DFT results

HSE predicts that Al1 As1 O4 [F-43m] has a formation enthalpy of -2.08 eV per atom. In the lab, Al1 As1 O4 (P3121) shows a formation enthalpy of -1431.1 kJ/mol (298.15 K).

r²SCAN gives Ag3 Ba1 Ga1 [I4mm] a formation enthalpy of -0.24 eV per atom.

r²SCAN gives Al1 Ni1 Ru2 [Pmm2] a formation enthalpy of -0.22 eV per atom.

GGA-PBEsol predicts that In1 K2 Li1 Se1 Te1 [I2_12_12_1] has a formation enthalpy of -0.76 eV per atom.

GGA-PBEsol predicts that C1 Ga1 Sc3 [P6_3/mmc] has a formation enthalpy of -0.60 eV per atom.

GGA-PBEsol predicts that Cs2 F5 Hg1 [P4/mmm] has a formation enthalpy of -2.01 eV per atom.

TM gives Ga1 Ir1 Sr1 Ti1 [F-43m] a formation enthalpy of -0.10 eV per atom.

vdW-DF2 gives SrAu2ZnSn [I-4m2] (remark: doubtful: it relaxed to a cell whose proportions differ from the given one's by over 8%) a formation enthalpy of -0.57 eV per atom.

GGA-PBEsol gives Al1 Cu1 Ni2 [Pmmm] a formation enthalpy of -0.37 eV per atom. When Al1 Cu1 Ni2 (alloy, Pm-3m) is measured, the formation enthalpy is -155.6 kJ/mol (high-temperature direct reaction calorimetry).

TM gives Ag2 Bi1 Br1 Cl5 Na1 [P1] (remark: doubtful: it includes the strain energy of another functional's geometry) a formation enthalpy of -0.98 eV per atom.

r²SCAN gives Mo1 O4 W1 [R3m] (remark: doubtful: it includes the strain energy of another functional's geometry) a formation enthalpy of -2.05 eV per atom.

GAM gives Se6 Sn1 Ti1 Zr1 [P3m1] (remark: doubtful: it includes the strain energy of another functional's geometry) a formation enthalpy of -0.53 eV per atom.

DFT-LDA gives Mg1 Ni2 Si2 Y1 [P-3m1] a formation enthalpy of -0.71 eV per atom.

LAK gives As1 Ca4 Mg2 Sb3 [Cm] (remark: doubtful: it includes the strain energy of another functional's geometry) a formation enthalpy of -0.95 eV per atom.

r²SCAN gives Na4Au2PSb [Amm2] a formation enthalpy of -0.55 eV per atom.

GGA-PBEsol predicts that Ca2 Cu1 Ga1 [Fm-3m] has a formation enthalpy of -0.21 eV per atom.

r²SCAN predicts that Hf1 O1 Zr1 [P3m1] has a formation enthalpy of -1.89 eV per atom.

GGA-PBEsol predicts that Be2 Cd1 Cs1 O4 Rb1 [Cm] has a formation enthalpy of -1.78 eV per atom.

GGA-PBEsol gives SnTaSbO6 [C2] a formation enthalpy of -1.98 eV per atom.

GGA-PBEsol gives As1 In1 O4 [Cmcm] a formation enthalpy of -1.46 eV per atom. In experiments on As1 In1 O4 (phase not stated), the formation enthalpy is -233.8 kcal/mol (298 K).

DFT-LDA predicts that Ca1 Pd2 Ti1 [P4/mmm] has a formation enthalpy of -0.62 eV per atom.

optB88-vdW predicts that CaRhMnSi2 [I-4m2] has a formation enthalpy of -0.67 eV per atom.

r²SCAN gives Mg1 O4 Zn3 [P-43m] a formation enthalpy of -1.93 eV per atom.

MS-B86bl predicts that Mo1 Ru1 Ti1 [P4/nmm] (remark: doubtful: it includes the strain energy of another functional's geometry) has a formation enthalpy of -0.26 eV per atom.

SOGGA gives Y2PtAg [Amm2] a formation enthalpy of -0.73 eV per atom.

GGA-PBEsol predicts that Cd1 Pb2 S2 Se1 [I4/mmm] has a formation enthalpy of -0.51 eV per atom.

HSE gives SrPtBi2 [Cmmm] a formation enthalpy of -0.68 eV per atom.

HSE06+D3(BJ) gives In6Te3SeS2 [P1] a formation enthalpy of -0.50 eV per atom.

GGA-PBEsol predicts that AgAlSeS [I212121] has a formation enthalpy of -0.67 eV per atom.

r2SCAN+D3(BJ) predicts that Cu2 S1 Sc2 Te3 [C2] has a formation enthalpy of -1.00 eV per atom.

HSE gives Cu2 Ge1 Mg1 Se4 [I-4] a formation enthalpy of -0.62 eV per atom.

r²SCAN gives Au1 Nb1 [P4/mmm] a formation enthalpy of -0.14 eV per atom.